Crystal & Symmetry & Functional & Bulk modulus B$_{0}$ [GPa] & experiment \\
\hline
r-BS & R$\bar{3}$m & r2SCAN+rVV10 & 60 & bulk modulus = 42.2 GPa (rhombohedral r-BS, powder, 300 K, synchrotron X-ray diffraction in diamond anvil cell) \\